Computed values

HSE06+D3(BJ) gives tin(IV) sulfide (space group R$\bar{3}$m) (uniaxial ε_[1$\bar{1}$00] = +4.5%, ε$_⊥$ = 0) a calculated smallest valence-to-conduction band gap at the same k-point of 2.431 eV, an elastic strain energy of 18.26 meV per atom and a uniaxial normal stress (compression negative) of 5.697 GPa. When unstrained SnS2 (CdI2 type (C6), P-3m1) is measured, the smallest direct gap is 2.88 eV (direct transition, optical absorption). DFT-r2SCAN gives cadmium telluride (space group P4$_2$/mnm) an orientation-averaged phonon thermal conductivity at 300 K of 1.880 W/(m·K), a c-axis lattice thermal conductivity at 300 K of 2.256 W/(m·K) and a κ$_l$,avg (300 K, no isotope scattering) of 1.893 W/(m·K). In the lab, CdTe (F-43m) shows a thermal conductivity of 7.5 W/(m K) (300 K). DFT-HSE06 predicts that Ir4P4Te3S (space group R3) (-1.5% biaxial strain in the (0001) plane) has a calculated smallest valence-to-conduction band gap at the same k-point of 2.199 eV, an elastic strain energy of 8.129 meV per atom and a direction-averaged in-plane stress σ$_{ip}$ (positive for tension) of -5.092 GPa. PET-OMAD-S (machine-learned potential) gives LiCu2Si (space group Fm-3m) (at 15 GPa) a compression modulus of 176 GPa. LAK gives BaNi$_3$Li$_2$ (space group P6/mmm) a heat of formation of 0.2 eV per atom. DFT-PBEsol predicts that Ta$_3$NbAs$_4$S$_4$ (space group Pm) has an electronic DOS in a window of about ±0.4 eV centered on the Fermi energy of 0.587 states/eV per atom, a modulus of rigidity (Hill average) of 50.81 GPa, a Young's modulus (Voigt–Reuss–Hill average) of 136.0 GPa, a ν (Hill average) of 0.338, a longitudinal wave velocity of the polycrystalline aggregate of 4.960 km s⁻¹ and a transverse elastic wave velocity in the polycrystal of 2.454 km s⁻¹. DFT-PBEsol predicts that LaAuSi (space group I$\bar{4}$m2) has a heat of formation of -0.8 eV per atom. vdW-DF3-opt2 gives TaRuRhAl (space group I$\bar{4}$m2) a heat of formation of -0.7 eV per atom. DFT-r2SCAN gives SrCuIn$_2$Ge (space group I4mm) (fixed SrAuIn$_2$Ge cell) a ρ$_{ab}$ (phonon-limited, 300 K) of 11.28 μΩ-cm, a c-axis electron-phonon resistivity at 300 K of 47.26 μΩ-cm, a λ of 0.243 and a conduction-electron mean free path at 300 K of 18.19 nm. DFT-HSE06 gives rock-salt yttrium mononitride (+3% [001] uniaxial strain) a frequency of the lowest Γ-point optical mode (negative values denote imaginary frequencies) of 42.38 cm⁻¹. PET-OMat-S+D3(BJ) (machine-learned potential) gives AgNO3 (space group R-3c) (+1.5% shear strain between [0001] and [11-20]) an elastic strain energy of 0.101 meV per atom and a shearing stress of 0.170 GPa. DFT (LDA) gives Mg$_2$SeS (space group Pmc2$_1$) (remark: doubtful: it includes the strain energy of another functional's geometry) a ΔE$_{mix}$ vs. P63mc MgSe and P63mc MgS of 3.972 meV per atom. DFT-PBEsol gives Ag$_3$AuC$_4$N$_4$S$_4$ (space group Pm) a reciprocal of the direction-averaged inverse hole effective mass of 0.698 m0 and a highest Γ-point phonon frequency of the simulation cell of 2150 cm⁻¹. DFT-HSE06 predicts that Ru$_2$CoCu (space group R$\bar{3}$m) (remark: doubtful) has a heat of formation of 0.2 eV per atom. LMBJ gives LiTaIrGa (space group F-43m) a calculated smallest valence-to-conduction band gap at the same k-point of 1.659 eV. DFT-r2SCAN gives InGa2AlAs4 (space group Amm2) (remark: without LO-TO splitting) an ω$_{max}$(Γ) of 353 cm⁻¹. DFT-r2SCAN predicts that AuFeI$_4$ (space group I$\bar{4}$) (fixed AgFeI$_4$ cell) (remark: without LO-TO splitting) has an ω$_{max}$(Γ) of 223 cm⁻¹. DFT-r2SCAN gives Mg$_3$ZnS$_4$ (space group P$\bar{4}$3m) (remark: without LO-TO splitting) an ω$_{max}$(Γ) of 345 cm⁻¹. DFT-PBEsol predicts that CdZn$_4$S$_2$Te$_3$ (space group R3m) (+1.6% (10$\bar{1}$0) biaxial strain) has a frequency of the lowest Γ-point optical mode (negative values denote imaginary frequencies) of 28.19 cm⁻¹. AK13 gives HgZnSeTe (space group Cc) a reciprocal of the direction-averaged inverse hole effective mass of 0.223 m0. PBEsol+DMFT gives niobium subcarbide (space group P$\bar{3}$m1) a long-time d-shell moment in the paramagnet (maximum over sites) of 0.000 Bohr magnetons, a largest unscreened (instantaneous) d-shell local moment of 1.681 Bohr magnetons and a QP mass enhancement of 1.078. DFT-r2SCAN predicts that RuAl2 (space group Fddd) (+0.5% biaxial strain in the (100) plane) has an elastic strain energy of 0.876 meV per atom and a direction-averaged in-plane stress σ$_{ip}$ (positive for tension) of 2.023 GPa. DFT-r2SCAN gives LiLaPtSn (space group F-43m) (on the lattice of LiScPtSn) a mean nearest-neighbour (NN) spacing of 2.809 angstrom and an average distance from the La site to its 8 nearest neighbors of 2.809 angstrom. LAK predicts that Heusler MnCo2Si (space group Fm-3m) (-0.5% biaxial strain in the (001) plane) has a total magnetic moment per atom of 1.2 Bohr magnetons per atom. In the lab, unstrained MnCo2Si (L2_1 Heusler, Fm-3m) shows a saturation moment per atom of 1.23 μB. HISS gives AuIn$_3$As$_2$Te$_2$ (space group P$\bar{4}$m2) (under 2 GPa) a calculated band-gap energy of 0.4 eV. DFT-PBEsol predicts that TiIrRuCu (space group Pmmm) has an electronic DOS in a window of about ±0.2 eV centered on the Fermi energy of 0.992 states/eV per atom, a mean Fermi speed of 3.128 10⁵ m/s, a modulus of rigidity (Hill average) of 111.1 GPa, a Young's modulus (Voigt–Reuss–Hill average) of 290.7 GPa, a direction-averaged Drude plasma frequency of 5.338 eV and an orientation-averaged ρλ product of 7.495 10⁻¹⁶ Ω m². DFT-r2SCAN predicts that Ag$_2$CuSbSe$_4$ (space group I$\bar{4}$2m) has a frequency of the lowest Γ-point optical mode (negative values denote imaginary frequencies) of 34.82 cm⁻¹, an orientation-averaged phonon thermal conductivity at 300 K of 0.761 W/(m·K), a lattice thermal conductivity perpendicular to the c axis at 300 K of 0.798 W/(m·K), a c-axis lattice thermal conductivity at 300 K of 0.686 W/(m·K) and a κ$_l$,avg (300 K, no isotope scattering) of 0.762 W/(m·K). DFT-r2SCAN predicts that LaCoAs (space group I41md) (on the lattice of LaRhAs) has a mean nearest-neighbour (NN) spacing of 2.682 angstrom and an average distance from the Co site to its 3 nearest neighbors of 2.461 angstrom. DFT (LDA) gives B8 aluminum arsenide (-1.2% (0001) biaxial strain) (remark: without LO-TO splitting) an ω$_{max}$(Γ) of 366 cm⁻¹. Experiment gives unstrained AlAs (zinc blende, F-43m) a highest zone-centre phonon of 363 cm⁻¹ (Raman). MACE-MPA-0 (machine-learned potential) gives MoFe$_2$Rh (space group I4/mmm) a heat of formation of 0.0 eV per atom. DFT (LDA) gives RhNaRb$_2$F$_6$ (space group #225) (remark: doubtful) a reciprocal of the direction-averaged inverse hole effective mass of 5.987 m0. DFT-PBEsol gives cesium hexafluoroantimonate (space group Fm$\bar{3}$m) (remark: without LO-TO splitting) an ω$_{max}$(Γ) of 635 cm⁻¹.